Simulation summary

crystal	symmetry	case	experiment	theory	remark	result
Bi$_{3}$O$_{4}$I	P4/mmm	-	-	PBEsol	-	Voigt–Reuss–Hill shear modulus 35.80 GPa; aggregate Young's modulus Y (VRH) 91.16 GPa; c$_{11}$ 145.1 GPa; c$_{12}$ 78.07 GPa; c$_{13}$ 34.87 GPa
ordered Pb$_{2}$BeS$_{1.5}$Se$_{1.5}$	C2/m	-	-	HSE06	-	cell volume per atom 28.1 Å^3/atom
LaLuH$_{4}$	P4/mmm	1/1 superlattice	-	LAK	-	heat of formation -0.73 eV atom⁻¹
ordered Mg$_{0.25}$Cd$_{0.5}$Zn$_{0.25}$Se	R3m	in the MgCd$_{2}$ZnS$_{4}$ lattice	-	r²SCAN	without LO-TO splitting	highest phonon wavenumber at q = 0 (without LO–TO splitting) 368 1/cm
Ti$_{2}$NbZn	Fm$\bar{3}$m	-	-	PET-OMat-S (machine-learned potential)	-	heat of formation -0.06 eV atom⁻¹
Ba$_{3}$Hf$_{2}$TiO$_{9}$	P$\bar{3}$m1	-	-	PBEsol	-	lowest zone-center optical phonon frequency (negative if imaginary) 85.64 1/cm; average ε$_{∞}$ 5.286; lattice thermal conductivity at 300 K, averaged over x, y and z 5.223 W m⁻¹ K⁻¹; 300 K lattice thermal conductivity (LTC) transverse to the c axis 5.158 W m⁻¹ K⁻¹; c-axis phonon thermal conductivity κ$_{ph}$ at T = 300 K 5.352 W m⁻¹ K⁻¹; orientation-averaged phonon thermal conductivity at 300 K for isotopically pure material 5.238 W m⁻¹ K⁻¹
HfPt2S4Se2	P-3m1	-	-	BEEF-vdW	doubtful: it relaxed to a cell whose proportions differ from the given one's by over 8%; without LO-TO splitting	highest phonon wavenumber at q = 0 (without LO–TO splitting) 317 1/cm
SrHfO3	R-3	+2% biaxial strain in the (0001) plane	-	PBEsol	without LO-TO splitting	highest phonon wavenumber at q = 0 (without LO–TO splitting) 630 1/cm
Mg$_{3}$VO$_{4}$	P2/c	-3.6% biaxial strain parallel to (100)	-	r²SCAN	doubtful: two programs disagree under PBEsol	E(ε) − E(0) 30.76 meV per atom
ordered Sn$_{0.4}$Si$_{0.2}$Ge$_{0.4}$	R3m	-	-	PBEsol	-	theoretical bandgap 0.00 eV
ordered Ta$_{0.5}$Nb$_{0.5}$Bi	Pmm2	-	-	WC	doubtful: it includes the strain energy of another functional's geometry	heat of formation 0.36 eV atom⁻¹
NbCo$_{3}$Al$_{2}$	P4/mmm	at 10 GPa	-	r²SCAN	-	cell volume per atom 11.6 Å^3/atom
CrPdFe$_{2}$Ni$_{2}$	Imm2	-	-	PBEsol+DMFT	not the ground state	largest screened d-shell local moment in the paramagnetic phase 4.145 μ_B; highest instantaneous on-site magnetic moment of the d electrons 4.267 μ_B
Bi2GeO5	Cmc21	+1.5% biaxial strain in the (100) plane	Bi2GeO5 (orthorhombic, Cmc21): optical gap = 3.35 eV (powder, nanostructure, from absorption edge near 370 nm, nanosheet microflowers, UV-vis diffuse reflectance)	r²SCAN	-	theoretical smallest valence-to-conduction band gap at the same k-point 2.996 eV
CaLa$_{2}$SiN	P4/mmm	-	-	HISS	-	density of states within about 0.2 eV of the Fermi energy 0.309 states/eV per atom
CsH$_{2}$I	Pmmn	+1.6% biaxial strain parallel to (001)	-	r²SCAN	-	longest center-to-vertex distance in the Cs coordination polyhedron 4.162 Å; strain perpendicular to the (001) plane -1.209 %
ordered BaSe$_{0.25}$Te$_{0.75}$	Cmmm	+0.8% biaxial strain parallel to (001)	-	PBEsol	-	E(ε) − E(0) 0.987 meV per atom; average in-plane stress (tensile positive) 0.487 GPa
MgCd2AsClI2	Pm	-	-	PBEsol	without LO-TO splitting	highest phonon wavenumber at q = 0 (without LO–TO splitting) 300 1/cm
ordered K$_{0.5}$Rb$_{0.5}$LiCdO$_{2}$	Cm	-	-	PBEsol	-	polycrystalline P-wave velocity 4.662 km/s; polycrystalline transverse sound velocity 2.548 km/s; Θ$_{D}$ (elastic) 344.4 K
ordered In$_{0.2}$Ga$_{0.4}$Al$_{0.4}$P	I$\bar{4}$m2	-	-	TASK	-	average electron effective mass 0.33 m_0
In$_{3}$Al$_{2}$GaP$_{6}$	C2/m	-	-	PBEsol	-	heat of formation -0.13 eV atom⁻¹
ordered Sn$_{0.1}$Ge$_{0.3}$Si$_{0.6}$	I$\bar{4}$m2	uniaxial [110] strain of -1%	-	PBEsol	-	E(ε) − E(0) 0.696 meV per atom; σ (uniaxial, tension positive) -1.003 GPa
rock-salt cesium fluoride	-	+2.25% biaxial strain parallel to (001)	unstrained CsF (Fm-3m): volume = 27.11 Å³/atom (diffraction)	vdW-DF2	-	cell volume per atom 29.1 Å^3/atom
anatase titanium dioxide	I4$_{1}$/amd	+1.5% [110] uniaxial strain, lateral dimensions fixed	-	Buckingham (force field)	-	E(ε) − E(0) 2.419 meV per atom; σ (uniaxial, tension positive) 4.487 GPa